DFT results

Compound  Space group  Theory  Remark  Result  measured
monoclinic As₂GeSeY₄  P2/m  r²SCAN  metallic, and in good metals electrons carry most of the heat  Pugh's ductility index (B/G) 1.50; longitudinal sound velocity v_L 5.16 km/s; shear sound velocity 3.06 km/s; mean sound velocity v_m 3.39 km/s; T_Debye 346 K; minimum lattice thermal conductivity 0.74 W m-1 K-1  -
monoclinic BiC₂La₂  C2/c  r²SCAN  -  N(E_F) including spin-orbit coupling 0.51 per eV per atom  -
Y5Co2Pt  I4/mcm  r²SCAN  -  Y-4d N(E_F) per eV per Y atom 0.81; Co-3d N(E_F) per eV per Co atom 0.55; Pt-5d N(E_F) per eV per Pt atom 0.093  -
triclinic HgIn₂Se₂Te₂  P1  r2SCAN+rVV10  -  computed min. direct gap (incl. SOC) 0.74 eV  -
monoclinic Ba₄BiGa  C2/c  r²SCAN  -  magnitude of the spin contribution to the gallium magnetic moment in the presence of SOC 0.14 μ_B; net μ_spin (SOC) 0.85 μB per formula unit  -
Ca2MnPd5Cu2  P4/mbm  r²SCAN  -  Ca-3d N(E_F) per eV per Ca atom 0.15; Mn-3d N(E_F) per eV per Mn atom 0.13; Pd-4d N(E_F) per eV per Pd atom 0.12; Cu-3d N(E_F) per eV per Cu atom 0.069  -
monoclinic Ag₅Ga₆Mg  C2/m  r²SCAN  -  g(E_F) 0.30 per eV per atom  -
cubic Fe₂MnRu  F-43m  r²SCAN  -  mean atoms-in-molecules (AIM) basin volume for Mn 10.7 Å3; mean atoms-in-molecules (AIM) basin volume for Fe 11.6 Å3; mean atoms-in-molecules (AIM) basin volume for Ru 17.5 Å3  -
Mg2CoZn  Imm2  r²SCAN  -  cell volume per atom 16.0 A^3/atom  -
hexagonal As₄Ba₃P₂Sr₃  P-62m  r2SCAN+rVV10  -  in-plane (ab) hole effective mass 1.1 m_e; hole effective mass along the c axis 0.49 m_e  -
CsLiTiF6  Pbcn  r²SCAN  -  cell volume per atom 15.6 A^3/atom  volume 15.73 Å³/atom (295 K, diffraction)
C10H7N3O5Zn  Cc  r2SCAN+rVV10  -  V_zz at the Zn nucleus -6.01 ×10²¹ V/m²; asymmetry parameter of the electric field gradient at Zn 0.97; unsigned quadrupole coupling constant (QCC) of Zn 17.7 MHz; highest ν_NQR(Zn) 4.71 MHz  -